Computed values

L11 CuNi by PBEsol (remark: doubtful) => magnetic moment 0.05 μB/atom
TiSi2 in Fm-3m by PBE+SOC => magnetic moment 0.00 μB/atom
Ni3Co in R-3m, (0001)-plane biaxial strain: +1.5% by PBEsol => magnetic moment 0.88 μB/atom; vs measured: unstrained Ni3Co (Fm-3m): saturation moment per atom = 0.9 μB (extrapolated to 0 K and infinite field, magnetic induction)
Ni2CoFe in R3m by PBE => magnetic moment 1.43 μB/atom
CdMnZnS3 in Imm2, -1.5% biaxial strain in the (001) plane by PBEsol => magnetic moment 0.00 μB/atom
VFe3N in Pm-3m by PBEsol (remark: doubtful) => magnetic moment 0.43 μB/atom
Ni5Mo3B2 in P4/mbm by PBE => magnetic moment 0.00 μB/atom
FePt2Ni in Pmmm by PBE => magnetic moment 1.07 μB/atom
V4Bi2O9 in Pbam by r2SCAN => magnetic moment 0.53 μB/atom
Mn6NbTa6C8 in P6/m by PBE => magnetic moment 0.29 μB/atom
CoGe in Pm-3m by PBEsol => magnetic moment 0.34 μB/atom
SnMnSe3 in R3, spins antiparallel between neighbouring (0001) planes by PBE => magnetic moment 0.22 μB/atom
CrLi3F6 in P-4n2 by PBE+U => magnetic moment 0.30 μB/atom
Co3RhFe4 in P4/mmm by LDA => magnetic moment 2.13 μB/atom
Be12V in I4/mmm by PBE => magnetic moment 0.04 μB/atom
VWS2Te2 in P3m1, (0001) in-plane biaxial strain of +4.5%, no out-of-plane cell relaxation by LDA => magnetic moment 0.10 μB/atom
Heusler SnCo2Ti, under uniaxial strain of -1% in the [110] direction by PBEsol => magnetic moment 0.50 μB/atom; vs measured: unstrained SnCo2Ti (L2_1 Heusler, Fm-3m): saturation moment per atom = 0.4925 μB (5 K, SQUID magnetometry)
MnZr6Te2 in P-62m, (10-10)-plane biaxial strain: -1.5% by PBE => magnetic moment 0.13 μB/atom
Co2Ta in Fd-3m, (111)-plane biaxial strain: +1% by PBE => magnetic moment 0.17 μB/atom
Cs2In2Cr2O7 in P-31m by PBE+U => magnetic moment 0.46 μB/atom
Sc2NiFeO6 in R3 by PBE => magnetic moment 0.20 μB/atom
VCuI2H in P2/m, on the lattice of VCuI2F by HSE06 => magnetic moment 0.00 μB/atom
Fe in I4/mmm, +4.5% [100]/[001] shear strain by PBEsol => magnetic moment 0.00 μB/atom; vs measured: Fe (bct, I4/mmm): saturation moment per atom = 2.2 μB (40 K, 0.8 nm film on MgO(001), Au capped, polarised neutron reflection)
BiMnS3 in C2/m, +2.25% biaxial strain in the (010) plane by r2SCANh => magnetic moment 0.00 μB/atom